DFT results

In experiments on CsGeCl3 (Pm-3m), a = 5.475 Å (cubic, 448 K). In experiments on CsGeCl3 (hexagonal), the density is 3.15 g/cm³ (298 K). When cubic CsGeCl3 (#221) is calculated with DFT-PBE, the density is 3.402 g/cm³, the ⟨d_NN⟩ is 2.891 Å, the unit-cell parameter a is 5.339 Å and the Ge-site bond length averaged over the 6 nearest neighbours is 2.670 Å.
We ran DFT-r2SCAN on RuCuAl4 (Cmmm) (-1.5% biaxial strain in the (100) plane, other dimensions held) and found that its density of states within about 0.2 eV of the Fermi energy is 0.286 states/eV per atom, its strain energy is 7.061 meV per atom and its avg. in-plane stress (+ = tension) is -5.608 GPa.
When O6 Sc2 Si1 Zn1 (#14) (sheared by +2.25% between the [100] and [010] axes) is calculated with rigid-ion Morse (force field), the strain energy is 1.522 meV per atom and the shearing stress (τ) is 2.182 GPa.
We ran r²SCAN+D3(BJ) on B2NP (Amm2) (at 3 GPa) (remark: doubtful) and found that its harmonic mean of the directional hole effective masses is 0.447 m0.
When Fe6CoNi (P4/mmm) is calculated with DFT-PBEsol (remark: doubtful), the density of states within about 0.2 eV of the Fermi energy is 0.849 states/eV per atom.
When ordered Sn0.75Ge0.25O2 (#47) (sheared by +1.5% between the [001] and [010] axes) is calculated with revPBE+D3, the CBM effective mass is 0.23 m0.
When MoNbS4 (P-6m2) is calculated with PBE+D3(BJ), the density is 4.896 g/cm³, the ⟨d_NN⟩ is 2.432 Å, the unit-cell parameter a is 3.223 Å, the unit cell dimension c is 11.96 Å and the Nb-site bond length averaged over the 6 nearest neighbours is 2.449 Å.
We ran SevenNet-l3i5 (machine-learned potential) on Al8 Cu2 Ni1 Ti1 (#89) (-2.4% equibiaxial strain in (110)) and found that its V/N is 15.2 Å³ per atom.
When C2 Ti1 W1 Zr1 (#160) is calculated with PET-OMat-S (machine-learned potential), the lowest Γ-point phonon frequency excluding acoustic modes (imaginary reported as negative) is 120.5 1/cm.
When a sheet of Sb8Se6Te5S is calculated with DFT (LDA) (remark: doubtful), the E_vac − E_CBM is 4.24 eV.
In experiments on unstrained O3 Si1 Zn1 (C2/c), the volume is 11.05 Å³/atom (diffraction). When O3 Si1 Zn1 (#12) (+2% strain applied along the [010] axis) is calculated with DFT-r2SCAN, the V/N is 9.6 Å³ per atom.
When ordered Ta2.5Nb2.5Si3 (#82) is calculated with DFT-PBE, the computed bandgap is 0.00 eV.
In experiments on unstrained GeO2 (P42/mnm), the volume is 9.26 Å³/atom (diffraction). When rutile GeO2 (#136) (-2% equibiaxial strain in (001)) is calculated with DFT-PBEsol, the V/N is 9.2 Å³ per atom.
We ran DFT-PBE on C1 Cd1 Pr3 (#221) and found that its computed bandgap is 0.00 eV.
When Au1 Cl4 Sc1 (#12) is calculated with PBE+D3(BJ), the density is 4.113 g/cm³, the ⟨d_NN⟩ is 2.523 Å, the unit-cell parameter a is 11.67 Å, the lattice parameter b is 3.724 Å, the unit cell dimension c is 7.163 Å and the ∠(a, c) of the conventional cell is 95.33 degrees.
We ran DFT-r2SCAN on ordered In0.75Ga0.25Se (#65) (+1.5% strain applied along the [001] axis) and found that its d_max from Ga to its first coordination shell is 2.963 Å and its average transverse strain is -0.562 %.
We ran DFT-PBEsol on C1 Ge1 Sn1 V1 (#156) and found that its V/N is 18.0 Å³ per atom.
We ran rSCAN on La2 O6 V1 Zn1 (#123) and found that its magnetic moment is 0.11 μB/atom.
We ran PBE+D3(BJ) on Se2 Zr1 (#164) (constrained to the PtSe2 lattice) and found that its lowest Γ-point phonon frequency excluding acoustic modes (imaginary reported as negative) is 189.5 1/cm.
We ran DFT (LDA) on Ag1 La1 O2 (#194) (at p = 5 GPa) and found that its computed min. direct gap is 2.888 eV.
We ran CHGNet 0.3.0 (machine-learned potential) on Sc2AlIn3N6 (P1) (-0.75% biaxial strain in the (010) plane) and found that its strain energy is 0.614 meV per atom and its avg. in-plane stress (+ = tension) is -0.899 GPa.
We ran DFT (LDA) on C1 Ge1 Si2 (#160) and found that its ΔH_f is 0.33 eV atom⁻¹.
When Nb1 O6 Sr2 Ti1 (#87) is calculated with PBEsol+U, the computed bandgap is 0.00 eV.
We ran DFT (LDA) on SrFe2PbO6 (P4/mmm) (at 8 GPa) and found that its degree of spin polarisation around E_F is -8.40 % and its maximum local spin moment is 2.278 μ_B.